Calculated properties

We ran rev-vdW-DF2 on Ga substituting for Ge in BaLiAgGeSe4 (I-4) (1 in 4) and found that its calculated width of the largest electronic gap close to E_F is 0.905 eV and its calculated E_LUMO − E_HOMO is 0.000 eV. When a La dopant on a Mg site (site 1 of 2) in MgZn2O3 (Cm) (1 of 6 replaced) is calculated with r²SCAN, the calculated width of the largest electronic gap close to E_F is 1.869 eV and the calculated E_LUMO − E_HOMO is 0.000 eV. Experiment gives MgZn2O3 (alloy, P63mc) a band gap of 3.99 eV (film, optical transmission). When a Ge dopant on an Al site in chalcopyrite AgAlS2 (1 of 8 replaced) is calculated with PBE (remark: doubtful: the moment doesn't fit the electron count, so bands are partly filled on this k-mesh), the calculated width of the largest electronic gap close to E_F is 0.836 eV and the calculated E_LUMO − E_HOMO is 0.000 eV. In experiments on undoped AgAlS2 (I-42d), the band gap is 3.19 eV (single crystal, 300 K, thermoreflectance). When ordered GeS0.2Te0.8 (Cm) is calculated with r²SCAN, the calculated width of the largest electronic gap close to E_F is 0.696 eV and the calculated E_LUMO − E_HOMO is 0.696 eV. When ordered MoSSe0.25Te0.75 (Cm) is calculated with r²SCAN, the calculated width of the largest electronic gap close to E_F is 0.332 eV and the calculated E_LUMO − E_HOMO is 0.332 eV. When ordered CuGa0.5Al0.5O2 (C2/m) (+2.4% biaxial strain in the (10-10) plane) is calculated with PBEsol, the calculated width of the largest electronic gap close to E_F is 1.082 eV and the calculated E_LUMO − E_HOMO is 1.082 eV. As measured, unstrained CuGa0.5Al0.5O2 (alloy, R-3m) has a band gap of 2.84 eV (optical absorption). We ran PBE on the neutral C vacancy (site 3 of 3) in ordered Sn0.2Si0.8C (I-4m2) (simulation box of 50 atoms) and found that its calculated width of the largest electronic gap close to E_F is 0.626 eV and its calculated E_LUMO − E_HOMO is 0.626 eV. When a Bi dopant on a Sn site in ordered Sn0.5Ge0.25Si0.25O2 (Cmmm) (1 of 4 replaced) is calculated with PBEsol+D3(BJ), the calculated width of the largest electronic gap close to E_F is 0.519 eV and the calculated E_LUMO − E_HOMO is 0.000 eV.